{"compound": "Sc2GaAl3P6", "space_group": "P31m", "method": "r²SCAN", "hole effective mass (harmonic mean over directions) [m0]": 3.412, "Γ-point frequency of the computational cell's topmost phonon branch [1/cm]": 404.0}
{"compound": "SrCaTi2O6", "space_group": "Pmc21", "method": "Hartree-Fock", "computed lowest direct band-gap energy E_dir [eV]": 12.90}
{"compound": "Ta3C2S", "space_group": "P63/mmc", "method": "GGA-PBEsol", "B_0 [GPa]": 275}
{"compound": "bcc tungsten", "system": "+2.25% strain along the [110] axis, no transverse cell relaxation", "measured": "W (Im-3m): product of resistivity and mean free path = 10.1 10⁻¹⁶ Ω m² (film, by Fuchs' model, Fuchs-Sondheimer fit of resistivity against thickness); unstrained W (Im-3m): plasma energy = 7 eV (infrared surface-wave interferometry)", "method": "GGA-PBEsol", "near-Fermi-level density of states (DOS, window half-width ≈ 0.2 eV) [states/eV per atom]": 0.471, "average Fermi velocity [10⁵ m/s]": 8.016, "intraband plasma frequency ω_p (isotropic average) [eV]": 7.577, "orientation-averaged ρλ product [10⁻¹⁶ Ω m²]": 8.200, "elastic strain energy [meV/atom]": 12.22, "σ_uniaxial (tensile > 0) [GPa]": 10.76}